Calculated properties

Formula & Space group & System & measured & Functional & Remark & Result \\
\hline
In4AuPdSc6 & I4/mmm & - & - & SG4 & - & density of states within about 0.4 eV of the Fermi energy 0.792 states/eV per atom \\
VNb2C3 & P4/mmm & - & - & PET-OMat-S (machine-learned potential) & - & elastic modulus C44 141.7 GPa; Poisson's ratio (Voigt–Reuss–Hill average) 0.253; aggregate compressional wave velocity VP 8.556 km s⁻¹; vt (polycrystal) 4.923 km s⁻¹; Debye temperature ΘD from the average sound velocity 737.6 K \\
GaMoZrHf & P4mm & - & - & HSE06 & - & ΔHf -0.4 eV per atom \\
PbSi5C6 & P31m & - & - & r2SCAN & without LO-TO splitting & top zone-centre optical mode 894 cm-1 \\
CaMg2Ga2 & I4/mmm & - & - & PBEsol & - & computed electronic band gap 0.0 eV \\
MgIr2In & Fm-3m & - & - & PBEsol & - & volume 16 Å³/atom \\
layered LiCoO2 & R-3m & +1.2% uniaxial strain along [1-100] & unstrained LiCoO2 (R-3m): volume = 8.06 Å³/atom (diffraction) & SCAN+rVV10 & - & volume 8 Å³/atom \\
SnIn2Sb & R3m & - & - & r2SCAN & - & basal-plane ρλ 18.99 10⁻¹⁶ Ω m²; out-of-plane (c-axis) ρλ product 8.137 10⁻¹⁶ Ω m² \\
Rh5Ru & P2/m & - & - & AM05 & - & density of states within about 0.4 eV of the Fermi energy 1.232 states/eV per atom \\
LiCsS & R-3m & - & - & PBEsol & - & volume 30 Å³/atom \\
MgCdHg2Se4 & I-42m & - & - & PBEsol & - & volume 28 Å³/atom \\
AgCuBa2N & P4/mmm & - & - & optB88-vdW & - & volume 25 Å³/atom \\
TaLaCa2O6 & R-3 & biaxially strained by +0.8% in the (0001) plane & - & r2SCAN & without LO-TO splitting & top zone-centre optical mode 755 cm-1 \\
Nb6PtSn & Pm-3 & - & - & HSE06 & - & density of states within about 0.2 eV of the Fermi energy 1.162 states/eV per atom \\
Al3Mo4Ti & I4/mmm & - & - & PBEsol & without LO-TO splitting & top zone-centre optical mode 378 cm-1 \\
gallium monoarsenide & - & [001], [110] shear strain component = +4.5% & - & AM05 & - & lowest zone-center optical phonon frequency (negative if imaginary) 259.8 cm-1 \\